1. BaSrTi$_{2}$O$_{6}$ (BST50) (P4mm, No. 99), [100] axis strained by +2.4%, remaining dimensions unchanged: PET-OMAD-S (machine-learned potential) (remark: without LO-TO splitting) top optical phonon 744 cm-1
2. α-quartz silica (P3$_{1}$21, No. 152): non-SCC DFTB (tight binding) (remark: without LO-TO splitting) top optical phonon 1178 cm-1; vs measured: highest zone-centre phonon = 1157 cm⁻¹ (1.5 K, infrared reflectivity fit)